Computed values

* NTaV (P3m1, No. 156): DFT (PBEsol) lowest zone-center optical phonon frequency (negative if imaginary) 169.6 cm⁻¹, ρab (phonon-limited, 300 K) 15.63 μΩ·cm, phonon contribution to the c-axis resistivity at 300 K 12.86 μΩ·cm, dimensionless electron–phonon coupling λel-ph 0.363, electron mean free path at 300 K 7.264 nm
* In2GaN3 (P-3m1), +2% biaxial strain in the (0001) plane: DFT (PBEsol) lattice strain perpendicular to the (0001) planes -0.979 %
* C2HfMoW (R3m, No. 160): r2SCAN meta-GGA near-Fermi-level density of states (DOS, window half-width ≈ 0.2 eV) 0.635 states/eV per atom
* CuAgI2 (P-4m2): DFT (PBEsol) volume 29.7 Å^3/atom
* NiSiTa (F-43m, No. 216), in the HfNiSi lattice: DFT (PBEsol) net magnetic moment μ 0.00 μB/atom
* cubic perovskite potassium trifluoromagnesate: r2SCAN meta-GGA (remark: doubtful) harmonic average of the effective mass of holes over crystal directions 2.503 m0
* NaSbSr (P-62m, No. 189): DFT (PBEsol) electron band mass 0.16 m0
* ordered ZnS0.5Te0.5 (P-4m2, No. 115): Stillinger-Weber (force field) volume 24.2 Å^3/atom
* BGaP2 (P3m1, No. 156), (0001) plane strained biaxially by +1%: DFT (PBE) calculated energy gap 0.43 eV
* CsCl-type CuY: DFT (PBEsol) near-Fermi-level density of states (DOS, window half-width ≈ 0.2 eV) 0.582 states/eV per atom, average electron speed at the Fermi level 5.840 10⁵ m/s, isotropic shear modulus μ (Hill approximation) 37.84 GPa, isotropic Young's modulus in the Voigt–Reuss–Hill (VRH) scheme 97.65 GPa, C11 123.3 GPa, C12 54.75 GPa [measured: C11 = 113.4 GPa (300 K, experiment quoted from Morris et al. 2004), C12 = 48.4 GPa (300 K, experiment quoted from Morris et al. 2004)]
* CaGaGeH (P3m1, No. 156): DFT-LDA volume 16.5 Å^3/atom [measured: volume = 17.90 Å³/atom (diffraction)]
* HfIr3 (Pm-3m), +2.4% biaxial strain in the (001) plane, other dimensions held: r2SCAN meta-GGA basal-plane ρλ 8.929 10⁻¹⁶ Ω m², ρ0λ along c 7.915 10⁻¹⁶ Ω m², strain energy 34.85 meV atom⁻¹, mean in-plane stress (negative in compression) 14.21 GPa